According to DFT-r2SCAN, the trigonal Mn₂HfO₆(10-11) surface [P-31m] has a surface energy of 1.39 J/m².
At the DFT-r2SCAN level, the triclinic In₃Ir(BO₃)₄(1 -2 1) surface [P-1] (on: cation) shows an adsorption energy of CO on a metal or metalloid ion of -3.15 eV, an adsorption energy of H2O on a metal or metalloid ion of -1.94 eV and an adsorption energy of CO on a metal or metalloid ion less that of H2O of -1.22 eV.
At the DFT-HSE06 level, cubic GaAl₃O₆ [Ia-3] shows a calculated band gap of 6.19 eV. Measurements on GaAl3O6 (alloy, R-3c) find a band gap of 7.88 eV (film, XPS energy-loss onset).
According to DFT-r2SCAN, the hexagonal YNi₄B(10-11) surface [P6/mmm] (non-spin-polarized) has a work function of 3.73 eV.
According to r2SCAN+rVV10, rhombohedral MoHg₇As₆P₇ [R3] has an energy of formation of 0.13 eV per atom.
According to r2SCAN+rVV10, rhombohedral Zr₂Ta₂SnC₃Sb [R3m] has a net moment of 0.00 μB per atom.
At the DFT-r2SCAN level, Ca6CrRuN6 [R3] shows a density of 3.63 g/cm³, an energy above competing phases of 45 meV/atom, a cohesive energy of 4.61 eV/atom and a states at Fermi level of 0.26 per eV per atom.
According to DFT-r2SCAN, monoclinic CsTi₆C₄O₄ [P2₁/m] has an energy of formation of -1.93 eV per atom.
At the r2SCAN+rVV10 level, tetragonal SrCu₂SiS₄ [I-42m] shows an energy of formation of -1.04 eV per atom.
At the DFT-r2SCAN level, hexagonal LiAg₃Ge₂O₆ [P6₃/mcm] shows a net moment of 0.00 μB per atom.
According to r2SCAN+rVV10, tetragonal vanadyl arsenate (VO(AsO₄)) [P4/nmm] has a density of 4.01 g/cm³ and a cohesive energy of 5.05 eV/atom.
At the r2SCAN+rVV10 level, monoclinic CsAg₂I₃ [P2₁] shows a net moment of 0.00 μB per atom.
According to r2SCAN+rVV10, the trigonal BiSb₂Te₃(0001) surface [P-3m1] has a work function of 4.55 eV.
According to r2SCAN+rVV10, BaCd2As2 [I4/mmm] has an energy of formation of -0.75 eV per atom.
According to DFT-HSE06, monoclinic BeGa₇Al₇PbAs₁₆ [C2] has a net moment of 0.00 μB per atom.
At the DFT-r2SCAN level, hexagonal NbRe₂N₂ [P6₃/mmc] shows a bulk modulus of 382 GPa.